Simulation summary

GGA-PBEsol predicts that FePtNi [P3m1] (+1.6% biaxial strain in the (11-20) plane) has a unit-cell edge length a of 2.665 Å, a c-axis lattice parameter of 6.354 Å, a density of 13.34 g/cm^3, a mean NN distance of 2.518 Å, a shortest Ni nearest-neighbour distance of 2.471 Å and a largest Ni–ligand distance in the first coordination shell of 2.708 Å. GGA-PBE gives HfWMo2N4 [P2/m, #10] a unit-cell edge length a of 4.996 Å, a lattice constant b of 2.922 Å, a c-axis lattice parameter of 5.779 Å, a density of 12.01 g/cm^3, a mean NN distance of 2.198 Å and a lattice angle β of the conventional cell of 90.31 degrees. GGA-PBE predicts that Mg6SiSnGe [Imm2, #44] (+0.8% equibiaxial strain in (010)) has a unit-cell edge length a of 4.661 Å, a lattice constant b of 6.508 Å, a c-axis lattice parameter of 13.93 Å, a density of 2.872 g/cm^3, a mean NN distance of 2.796 Å and a shortest Ge nearest-neighbour distance of 2.798 Å. PBE+D3(BJ) predicts that Bi3Te2Se [P3m1, #156] has a unit-cell edge length a of 4.364 Å, a c-axis lattice parameter of 23.30 Å, a density of 8.306 g/cm^3, a mean NN distance of 3.038 Å, a shortest Te nearest-neighbour distance of 3.058 Å and a largest Te–ligand distance in the first coordination shell of 3.462 Å. GGA-PBEsol gives Cs2InAlH6 [Fm-3m] a unit-cell edge length a of 8.645 Å, a density of 4.252 g/cm^3 and a mean NN distance of 2.125 Å. GGA-PBE gives Nb2CoAlS2 [Pm, #6] (uniaxial strain ε = -1% along [100]) a unit-cell edge length a of 4.977 Å, a lattice constant b of 3.360 Å, a c-axis lattice parameter of 5.914 Å, a density of 6.091 g/cm^3, a mean NN distance of 2.348 Å and a shortest Nb nearest-neighbour distance of 2.455 Å. GGA-PBE predicts that CaGa2P2 [P63/mmc, #194] (pressurized to 3 GPa) has a unit-cell edge length a of 3.817 Å, a c-axis lattice parameter of 16.27 Å, a density of 3.906 g/cm^3, a mean NN distance of 2.510 Å, a shortest P nearest-neighbour distance of 2.417 Å and a largest P–ligand distance in the first coordination shell of 2.417 Å. In the lab, CaGa2P2 (hexagonal, P63/mmc) at ambient pressure shows a = 3.824, c = 16.393 Å (single crystal, 200 K) and a density of 3.853 g/cm³ (single crystal, 200 K, X-ray density). GGA-PBE gives Hf3NbTi2C6 [C2/m, #12] (-0.5% equibiaxial strain in (001)) a unit-cell edge length a of 16.57 Å, a lattice constant b of 3.183 Å, a c-axis lattice parameter of 5.543 Å, a density of 9.609 g/cm^3, a mean NN distance of 2.233 Å and a shortest Ti nearest-neighbour distance of 2.199 Å. GGA-PBEsol predicts that BaAl2ZrO6 [R32, #155] (pressurized to 6 GPa) has a unit-cell edge length a of 5.284 Å, a c-axis lattice parameter of 12.91 Å, a density of 6.041 g/cm^3, a mean NN distance of 1.972 Å, a shortest Ba nearest-neighbour distance of 2.463 Å and a largest Ba–ligand distance in the first coordination shell of 2.822 Å. GGA-PBE gives In5PSb4 [R3m, #160] (uniaxial strain ε = -0.75% along [0001]) a unit-cell edge length a of 4.608 Å, a c-axis lattice parameter of 55.94 Å, a density of 5.290 g/cm^3, a mean NN distance of 2.778 Å, a shortest P nearest-neighbour distance of 2.581 Å and a largest P–ligand distance in the first coordination shell of 2.743 Å. GGA-PBEsol gives lanthanum scandium oxide [R-3c, #167] (pressurized to 3 GPa) a unit-cell edge length a of 5.713 Å, a c-axis lattice parameter of 13.63 Å, a density of 5.996 g/cm^3, a mean NN distance of 2.122 Å and a mean bond length between the Sc site and its 6 nearest neighbours of 2.069 Å. Measurements on LaScO3 (perovskite, Pnma) at ambient pressure find a density of 5.786 g/cm³ (from unit-cell volume). GGA-PBE predicts that AgCu3Ni2Sn2 [Amm2, #38] (-1.5% equibiaxial strain in (010)) has a unit-cell edge length a of 4.325 Å, a lattice constant b of 5.816 Å, a c-axis lattice parameter of 9.324 Å, a density of 9.252 g/cm^3, a mean NN distance of 2.626 Å and a shortest Sn nearest-neighbour distance of 2.651 Å. GGA-PBE predicts that Ge5Si3 [Amm2] (at 5 GPa) has a unit-cell edge length a of 3.904 Å, a lattice constant b of 7.813 Å, a c-axis lattice parameter of 11.04 Å, a density of 4.412 g/cm^3, a mean NN distance of 2.369 Å and an average Si-site bond length (first coordination sphere) of 2.366 Å. PBE+D3(BJ) predicts that tetragonal lead bismuth niobate has a unit-cell edge length a of 3.925 Å, a c-axis lattice parameter of 24.68 Å, a density of 8.344 g/cm^3 and a mean NN distance of 2.113 Å. In the lab, it shows a = 3.887, c = 25.53 Å (diffraction). GGA-PBEsol gives Pt3Zn3Sn2 [Pmm2, #25] (-2% equibiaxial strain in (010)) a unit-cell edge length a of 4.005 Å, a lattice constant b of 5.895 Å, a c-axis lattice parameter of 5.629 Å, a density of 12.73 g/cm^3, a mean NN distance of 2.626 Å and a shortest Sn nearest-neighbour distance of 2.743 Å. GGA-PBEsol gives zinc-blende ZnS [F-43m, #216] (uniaxial strain ε = -0.75% along [111]) a unit-cell edge length a of 5.352 Å, a density of 4.222 g/cm^3, a mean NN distance of 2.314 Å, a shortest Zn nearest-neighbour distance of 2.314 Å, a largest Zn–ligand distance in the first coordination shell of 2.319 Å and an average lateral strain of 0.185 %. When unstrained ZnS (cubic, F-43m) is measured, the density is 4.079 g/cm³ (single crystal, 302 K). When unstrained ZnS (sphalerite, F-43m) is measured, a = 5.406 Å (synthetic).